Calculated properties

With DFT (r2SCAN), we obtain for VMoC in P3m1 ((11$\bar{2}$0) plane strained biaxially by -1%) an average DOS within approximately ±0.2 eV of the Fermi level of 0.460 states/eV per atom, a Fermi-surface average of v$_{F}$ of 4.915 10⁵ m/s, an energy relative to the unstrained structure of 4.460 meV atom⁻¹ and an average of the two in-plane principal stresses (tension taken as positive) of -5.977 GPa. Calculations on beta-divanadium nitride in P$\bar{3}$1m (-0.5% [11$\bar{2}$0] uniaxial strain) with DFT (PBEsol) yield an average DOS within approximately ±0.2 eV of the Fermi level of 0.543 states/eV per atom, an energy relative to the unstrained structure of 0.301 meV atom⁻¹ and a stress along the uniaxial loading direction (positive for tension) of -1.844 GPa. Calculations on TaWMoS$_{6}$ in P3m1 ((0001) plane strained biaxially by +1.5%) with rVV10 yield an average DOS within approximately ±0.2 eV of the Fermi level of 0.289 states/eV per atom, an energy relative to the unstrained structure of 6.806 meV atom⁻¹ and an average of the two in-plane principal stresses (tension taken as positive) of 3.706 GPa. Calculations on Sn$_{2}$GePb in Pmm2 with PBE+D3(BJ) yield an average DOS within approximately ±0.2 eV of the Fermi level of 0.137 states/eV per atom. Experimentally, HfN (Fm-3m) has a shear modulus of 141 GPa (isotropic average), a Young's modulus of 530 GPa (fcc), a C11 of 679 GPa (295 K, neutron scattering) and a C12 of 119 GPa (rock salt). With BLYP, we obtain for rock-salt HfN in Fm-3m an average DOS within approximately ±0.2 eV of the Fermi level of 0.326 states/eV per atom, a Fermi-surface average of v$_{F}$ of 10.32 10⁵ m/s, a Voigt–Reuss–Hill shear modulus of 139.3 GPa, a modulus of elasticity (Hill average) of 352.1 GPa, a single-crystal elastic constant C11 of 515.9 GPa and a single-crystal elastic constant C12 of 115.2 GPa. Calculations on Pd$_{3}$Ge in Fm$\bar{3}$m (at 15 GPa) with WC yield an average DOS within approximately ±0.2 eV of the Fermi level of 0.444 states/eV per atom and a Fermi-surface average of v$_{F}$ of 7.488 10⁵ m/s. As measured, Ta (Im-3m) has a shear modulus of 70 GPa, a Young's modulus of 186 GPa (body-centered cubic, 298 K), a C11 of 267 GPa (single crystal, 300 K) and a C12 of 158 GPa (bcc, single crystal). With DFT (PBEsol), we obtain for tantalum (Ta) in Im$\bar{3}$m an average DOS within approximately ±0.2 eV of the Fermi level of 1.306 states/eV per atom, a Fermi-surface average of v$_{F}$ of 6.127 10⁵ m/s, a Voigt–Reuss–Hill shear modulus of 70.36 GPa, a modulus of elasticity (Hill average) of 189.8 GPa, a single-crystal elastic constant C11 of 291.1 GPa and a single-crystal elastic constant C12 of 168.5 GPa. When AuMn (CsCl type, tetragonally distorted at room temperature, P4/mmm) is measured, the ordered moment is 4.6 μB (for Mn, extrapolated to 0 K). Calculations on AuMn in P4/nmm with DFT (PBEsol) (remark: not the ground state) yield an average DOS within approximately ±0.2 eV of the Fermi level of 0.816 states/eV per atom, a Fermi-surface average of v$_{F}$ of 3.397 10⁵ m/s, a DOS spin polarization near E$_{F}$ of -50.66 % and a maximum local spin moment of 3.453 Bohr magnetons. With rev-vdW-DF2, we obtain for zinc silicon nitride (ZnSiN$_{2}$) in P$\bar{6}$m2 an average DOS within approximately ±0.2 eV of the Fermi level of 0.403 states/eV per atom and a Fermi-surface average of v$_{F}$ of 3.393 10⁵ m/s. Calculations on Sb$_{2}$Se in P4/nmm with PBE+D3 yield an average DOS within approximately ±0.2 eV of the Fermi level of 0.474 states/eV per atom. Calculations on Ba$_{2}$TiTaO$_{6}$ in P4/mmm (-3% (001) biaxial strain, out-of-plane dimension fixed) with DFT (PBEsol) yield an average DOS within approximately ±0.2 eV of the Fermi level of 0.190 states/eV per atom, an energy relative to the unstrained structure of 38.92 meV atom⁻¹ and an average of the two in-plane principal stresses (tension taken as positive) of -16.68 GPa. Calculations on Co3Au3PdZn in P4mm (on the lattice of Co3Pt3PdZn) with DFT (PBEsol) yield an average DOS within approximately ±0.2 eV of the Fermi level of 0.980 states/eV per atom, a DOS spin polarization near E$_{F}$ of -70.10 % and a maximum local spin moment of 1.765 Bohr magnetons. Measurements on unstrained Ni3Fe (Pm-3m) find an ordered moment of 3 μB (for Fe, ordered alloy, approximate value, neutron scattering). With DFT (PBEsol), we obtain for L12 Ni3Fe in Pm-3m (on the lattice of Ni3Al) an average DOS within approximately ±0.2 eV of the Fermi level of 0.767 states/eV per atom, a Fermi-surface average of v$_{F}$ of 2.858 10⁵ m/s, a DOS spin polarization near E$_{F}$ of -59.10 %, a maximum local spin moment of 2.862 Bohr magnetons, a direction-averaged Drude plasma frequency of 5.874 eV and a ⟨ρλ⟩ (orientational average) of 8.406 10⁻¹⁶ Ω m². Calculations on Sn$_{2}$PbSi$_{5}$ in Pm ((001) plane strained biaxially by +1.2%) with DFT (PBE) yield an average DOS within approximately ±0.2 eV of the Fermi level of 0.036 states/eV per atom, an energy relative to the unstrained structure of 2.984 meV atom⁻¹ and an average of the two in-plane principal stresses (tension taken as positive) of 1.490 GPa. With DFT (r2SCAN), we obtain for Si$_{5}$C$_{3}$Ge$_{2}$ in I$\bar{4}$m2 (uniaxial [001] strain of +3.6%, laterally clamped) an average DOS within approximately ±0.2 eV of the Fermi level of 0.221 states/eV per atom. With rSCAN, we obtain for SCl6 in Im-3m an average DOS within approximately ±0.2 eV of the Fermi level of 0.796 states/eV per atom.